DFT results

GGA-PBEsol predicts that sodium hydrogen sulfide (NaHS) (space group I4/m) (-1.2% biaxial strain in the (001) plane) has a static dielectric constant κ of 10.1.
GGA-PBEsol predicts that ordered Mg₀.₂Zn₀.₈Se (space group R3m) has a static dielectric constant κ of 9.7.
r²SCAN predicts that β-Ga2Se3 (space group Cc) (+4.5% biaxial strain in the (010) plane) has a static dielectric constant κ of 11.0.
GGA-PBEsol gives 3R-cuprous aluminate (-0.8% uniaxial strain along [11-20]) a static dielectric constant κ of 9.7. As measured, unstrained CuAlO2 (R-3m) has a static permittivity of 9.3 (single crystal, in the basal plane, infrared reflectance and fringe fit).
GGA-PBEsol gives Mg6SiO8 (space group Fm-3m) a static dielectric constant κ of 8.7.
GGA-PBEsol gives Ba₂SrS₃ (space group P3̄m1) a static dielectric constant κ of 13.6.
GGA-PBEsol gives Mg₂ZnO₃ (space group P3̄m1) a static dielectric constant κ of 14.5.
r²SCAN predicts that YGaCO (space group R-3m) has a static dielectric constant κ of 19.3.
r²SCAN predicts that lutetium niobate (LuNbO₄) (space group C2/m) has a static dielectric constant κ of 43.3. Measurements on LuNbO4 (C2/c) find a static permittivity of 17.4 (ceramic, microwave frequency (GHz)).
r²SCAN gives Na₂AgF₃ (space group Immm) a static dielectric constant κ of 6.8.
r²SCAN predicts that CdMgSSe (space group P3m1) has a static dielectric constant κ of 7.8.
GGA-PBEsol predicts that BeZn₂SeTeS (space group Cm) has a static dielectric constant κ of 10.0.
GGA-PBEsol gives K2NaH3F6 (space group C2/m) a static dielectric constant κ of 4.9.
r2SCAN+D3(BJ) predicts that CsBiO₂ (space group C2/c) has a static dielectric constant κ of 11.4.
r²SCAN gives Bi2ScO4F (space group C2/m) a static dielectric constant κ of 52.5.
GGA-PBEsol gives ordered CaS₀.₅Se₀.₅ (space group R3̄m) (-1.5% biaxial strain in the (0001) plane) a static dielectric constant κ of 11.6.
r²SCAN gives KCdClBr2 (space group P21/m) (on the lattice of RbCdClBr2) a static dielectric constant κ of 9.1.
r²SCAN gives BaSrBi₂S₅ (space group Cm) a static dielectric constant κ of 51.7.
GGA-PBEsol gives CsGeF₃ (space group P2₁/m) a static dielectric constant κ of 5.9.
GGA-PBEsol predicts that BaSrTaNbO₇ (space group P1) (remark: doubtful: it relaxed to a cell whose proportions differ from the given one's by over 8%) has a static dielectric constant κ of 11.7.
r²SCAN gives AgAlTeSe (space group I2₁2₁2₁) a static dielectric constant κ of 9.2.
GGA-PBEsol gives Mg₃MoP₄ (space group Pmn2₁) (remark: doubtful) a static dielectric constant κ of 20.1.
GGA-PBEsol predicts that ordered Mg₀.₄Zn₀.₆Te (space group I4̄m2) (+1.5% uniaxial strain along [110]) has a static dielectric constant κ of 10.1.
GGA-PBEsol predicts that BeHgS₂ (space group I4̄2d) has a static dielectric constant κ of 14.1.